formula; symmetry; case; measured; theory; remark; result
thortveitite (Sc2Si2O7); C2/m; at 2.5 GPa; Sc2Si2O7 (C2/m) at ambient pressure: volume 11.47 Å³/atom (diffraction); PET-MAD-S 1.6 (machine-learned potential); -; volume 11.3 Å³/atom
PdCdIn4; P4/mmm; -; -; r²SCAN; -; lowest optical phonon at the zone centre (negative if imaginary) 59.88 cm⁻¹
C16H10ZnN4O2; No. 2; at p = 4 GPa; -; PBE0; -; calculated band gap 3.89 eV
Hf2VS4Te2; No. 8; -; -; MS1; -; net magnetic moment 0.17 μB/atom
Ba2RuCdO6; No. 225; at the lattice parameters of Ba2RuZnO6; -; HSE06; -; net magnetic moment 0.20 μB/atom
MgGeO3; No. 11; -; MgGeO3 (Pbca): optical gap 5.68 eV (polycrystal, 295 K, diffuse reflectance); r2SCAN+D3(BJ); -; calculated band gap 3.84 eV
Ir2ZnAl; No. 123; -; -; r²SCAN; -; energy relative to the Fm-3m order 17.48 meV/atom
Rb2NaNbO4; No. 121; -; -; vdW-DF2; doubtful; hole mass (harmonic mean over directions) 3.137 m_e
ScNbN2; No. 156; -; -; LDA; doubtful: it includes the strain energy of another functional's geometry; formation energy -1.80 eV/atom
C8H8Br4; No. 14; ε_biax = +0.75% in the (001) plane; -; HSE06+D3; -; "calculated smallest direct gap 4.595 eV; hole mass (harmonic mean over directions) 1.661 m_e; energy relative to the unstrained cell -0.010 meV/atom; mean in-plane stress, positive in tension 0.117 GPa"
CdCN2; No. 166; -; -; PBEsol; -; bulk modulus 98 GPa
TaNbN2; No. 44; -; -; PET-MAD-S 1.6 (machine-learned potential); -; formation energy -1.37 eV/atom
AlB2-type MgB2; No. 191; -; Debye temperature 750 K (calorimetric, from zero-field background analysis, specific heat); vdW-DF3-opt2; -; elastic Debye temperature 1052 K
SrCaAuN; No. 63; -; -; r²SCAN; -; formation energy -0.87 eV/atom
SmFeSn; No. 129; -; -; PBEsol; -; "density of states within about 0.2 eV of the Fermi level 4.134 states/eV per atom; spin polarisation near the Fermi level 65.52 %; largest spin moment on one atom 5.652 μB"
SiSn; No. 164; uniaxial strain ε = -2% along [11-20]; -; CHGNet 0.3.0 (machine-learned potential); -; volume 27.5 Å³/atom
NaHSe; No. 9; -; -; PBEsol; without LO-TO splitting; highest zone-center phonon frequency 2272 cm-1
SrPbTeO6; No. 149; -; -; GW (G₀W₀@LDA); -; calculated band gap 3.57 eV
HfIrPd; No. 63; -; -; HISS; -; volume 16.7 Å³/atom
Sr2CaSn3O9; No. 6; at the lattice parameters of Sr2CaTi3O9; -; r²SCAN; -; "mean distance to the nearest neighbour 2.065 Å; mean distance from the Sn site to its 6 nearest neighbours 2.002 Å"
TiMo5Ir2; No. 115; uniaxial strain ε = +4.5% along [100]; -; MACE-MPA-0 (machine-learned potential); -; "energy relative to the unstrained cell 24.73 meV/atom; uniaxial stress, positive in tension 11.56 GPa"
Sb3Te4; No. 176; -; -; r²SCAN; -; calculated band gap 0.00 eV
CsAuF4; No. 123; -; -; PBEsol; -; density of states within about 0.2 eV of the Fermi level 0.158 states/eV per atom
Ga4SbAs3; No. 36; -; -; PET-OMat-S+D3(BJ) (machine-learned potential); -; energy relative to the P63mc order 2.464 meV/atom
LaYLu2O6; No. 123; -; -; ωB97X; -; calculated smallest direct gap 7.799 eV
CdBe2HgS4; No. 121; -; -; PBEsol; -; formation energy -0.67 eV/atom
PuGe3; Pm-3m; -; -; r²SCAN; "not the ground state; doubtful"; "Poisson's ratio (Hill average) 0.307; longitudinal speed of sound in a polycrystal 3.622 km/s; transverse speed of sound in a polycrystal 1.909 km/s; elastic Debye temperature 236.2 K"
AlNi2Cu5; No. 12; -; -; PET-OMAD-S (machine-learned potential); -; volume 11.3 Å³/atom
Al2TaNbO8; No. 8; ε_biax = -2% in the (100) plane; -; r²SCAN; -; "longest distance from Nb to its first shell of neighbours 2.264 Å; strain normal to the (100) plane 1.875 %"
Fe6PtPd; No. 225; -; -; MS2; -; formation energy -0.02 eV/atom
Co5Al3; No. 156; -; -; EAM (force field); doubtful: it relaxed to a cell whose proportions differ from the given one's by over 8%; bulk modulus 106 GPa
TiPbC2; No. 156; -; -; LDA; -; density of states within about 0.4 eV of the Fermi level 0.276 states/eV per atom